Within r2SCAN0, LaAlF6 (space group Fm-3m) is found to have a ΔH_f of -4.2 eV atom⁻¹. Within r²SCAN, FeSc2S4 (space group Fd-3m) is found to have a ΔH_f of -1.7 eV atom⁻¹. KCaSb (space group F-43m) was studied in r²SCAN, where its ΔH_f equals -0.8 eV atom⁻¹. Sr2AsI (space group R-3m) was studied in r²SCAN, where its ΔH_f equals -1.7 eV atom⁻¹. TiVNi6 (space group P63/mmc) was studied in r²SCAN, where its ΔH_f equals -0.3 eV atom⁻¹. Within r²SCAN, MoMnSi (space group Cmcm) is found to have a ΔH_f of -0.3 eV atom⁻¹. ScZr7Co16In8 (space group Fm-3m) was studied in r²SCAN, where its ΔH_f equals -0.3 eV atom⁻¹. AgHgSCl (space group Pbam) was studied in r2SCAN+D3, where its ΔH_f equals -0.5 eV atom⁻¹. Within r2SCAN+rVV10, Mn3O4(OH)4 (space group P1) is found to have a ΔH_f of -1.6 eV atom⁻¹. Within r2SCAN+rVV10, RbNi(SeH)Se (space group Cmce) is found to have a ΔH_f of -0.6 eV atom⁻¹. skutterudite RhSb3 was studied in PBE, where its ΔH_f equals -0.4 eV atom⁻¹. As measured, it has a formation enthalpy of -135.2 kJ/mol (powder, high-temperature direct synthesis calorimetry). Within r²SCAN, TaVW2 (space group Fm-3m) is found to have a ΔH_f of 0.0 eV atom⁻¹. Within r2SCAN+U, Cs3NiO2(O2)2 (space group P-1) is found to have a ΔH_f of -1.1 eV atom⁻¹. Mg3Au2In2 (space group I4/mmm) was studied in PBE, where its ΔH_f equals -0.4 eV atom⁻¹. Ca2Ag3Pb (space group P6/mmm) was studied in r²SCAN, where its ΔH_f equals -0.3 eV atom⁻¹. Within r²SCAN, L21 GdAg2In is found to have a ΔH_f of -0.4 eV atom⁻¹.